Simulation summary

YV<sub>2</sub>Al<sub>4</sub> (I4/mmm, tetragonal) was studied in PBEsol, where its formation energy equals -0.36 eV per atom.

Mg2Zn2Te3Se (Pm) was studied in HSE06, where its formation energy equals -0.88 eV per atom.

Within r²SCAN+rVV10, V3SiC (Cmcm) is found to have a formation energy of -0.67 eV per atom.

A sheet of Pt3S2Se4 was studied in LDA (remark: doubtful: it includes the strain energy of another functional's geometry), where its formation energy equals -0.36 eV per atom.

In<sub>2</sub>S<sub>5</sub> (C2/m, monoclinic) was studied in MS-PBEl (remark: doubtful: it includes the strain energy of another functional's geometry), where its formation energy equals -0.12 eV per atom.

Hf<sub>2</sub>PtS<sub>4</sub>Se<sub>2</sub> (P3m1, trigonal) was studied in PET-OMat-S+D3(BJ) (machine-learned potential), where its formation energy equals -1.21 eV per atom.

Within PET-OMAD-S+D3(BJ) (machine-learned potential), KMgSbCl6 (P312) is found to have a formation energy of -1.57 eV per atom.

ZrFe<sub>4</sub>SiGe (Cmmm, orthorhombic) was studied in PBEsol, where its formation energy equals -0.48 eV per atom.

Within r²SCAN+SOC, La4RuCuAu2 (Pmm2) is found to have a formation energy of -0.58 eV per atom.

Within LDA, Ra<sub>2</sub>ScSbO<sub>6</sub> (Fm-3m, cubic) (remark: doubtful: it includes the strain energy of another functional's geometry) is found to have a formation energy of -3.03 eV per atom.

Within rVV10, PbTe (P6<sub>3</sub>/mmc, hexagonal) (remark: doubtful: it includes the strain energy of another functional's geometry) is found to have a formation energy of -0.34 eV per atom. Experimentally, PbTe (Fm-3m) has a formation enthalpy of -70.6 kJ/mol (at 298 K).

Within PET-OMat-S (machine-learned potential), Fe6SiSnGe (P-6) is found to have a formation energy of -0.05 eV per atom.

ordered BTe<sub>0.75</sub>Se<sub>0.25</sub>S (P1, triclinic) was studied in LDA, where its formation energy equals -0.10 eV per atom.

Ti<sub>2</sub>V<sub>4</sub>Pd<sub>3</sub> (Fmm2, orthorhombic) was studied in optB88-vdW (remark: doubtful: it includes the strain energy of another functional's geometry), where its formation energy equals -0.17 eV per atom.

ordered Cd<sub>0.5</sub>Mg<sub>0.25</sub>Zn<sub>0.25</sub>S<sub>0.25</sub>Te<sub>0.75</sub> (Cm, monoclinic) was studied in PET-OMat-S (machine-learned potential), where its formation energy equals -0.59 eV per atom.

Sc5Se4S (Immm) was studied in PET-MAD-S 1.6 (machine-learned potential), where its formation energy equals -1.88 eV per atom.

TiNbMo2N4 (P-6m2) was studied in HSE06 (remark: doubtful: it includes the strain energy of another functional's geometry), where its formation energy equals -0.88 eV per atom.

Within PBEsol, HfZr3V3N7 (R3m) is found to have a formation energy of -1.52 eV per atom.

Ca<sub>2</sub>MgS<sub>3</sub> (P-3m1, trigonal) was studied in LDA (remark: doubtful: it includes the strain energy of another functional's geometry), where its formation energy equals -2.06 eV per atom.

Within optB88-vdW, Y<sub>4</sub>PdAg<sub>2</sub>Ga (R-3m, rhombohedral) (remark: doubtful: it includes the strain energy of another functional's geometry) is found to have a formation energy of -0.60 eV per atom.

Within LDA, Ni<sub>2</sub>Si (P4/nmm, tetragonal) (remark: doubtful: it includes the strain energy of another functional's geometry) is found to have a formation energy of -0.56 eV per atom. Experiment gives Ni2Si (δ, orthorhombic, Pnma) a formation enthalpy of -33.6 kcal/mol.

LaAu<sub>2</sub>AgAl<sub>2</sub> (P-3m1, trigonal) was studied in HSE06 (remark: doubtful: it includes the strain energy of another functional's geometry), where its formation energy equals -0.62 eV per atom.

An isolated sheet of Bi<sub>2</sub>In<sub>2</sub>Sb<sub>2</sub>Te<sub>9</sub> (Cm, monoclinic) (layer number N = 1) was studied in HSE06+D3(BJ) (remark: doubtful: it includes the strain energy of another functional's geometry), where its formation energy equals -0.11 eV per atom.

A sheet of RuSe2 (C2/m) (1 layer) was studied in rVV10, where its formation energy equals -0.19 eV per atom.